## Ti2TaWN4 [P3m1], -3% biaxial strain in the (0001) plane
DFT (PBEsol) results
unit-cell parameter a: 2.791 Å
unit cell dimension c: 11.22 Å
crystal density: 11.33 g cm⁻³
average distance from each atom to its closest neighbor: 2.111 Å
minimum first-shell distance around N: 2.085 Å
d_max from N to its first coordination shell: 2.215 Å

## Ge3Si7 [Cm]
PET-MAD-S 1.6 (machine-learned potential) results
volume per atom: 21 Å³/atom

## cubic Cd4SeS3 [P-43m]
DFT (PBEsol) results
frequency of the lowest Γ-point optical mode (negative values denote imaginary frequencies): 48.81 cm⁻¹
birefringence Δn (n_e − n_o): 0.000

## rock-salt VC, at 6 GPa
DFT (PBEsol) results
volume per atom: 9 Å³/atom
experiment: VC (Fm-3m) at ambient pressure: volume 9.14 Å³/atom (diffraction)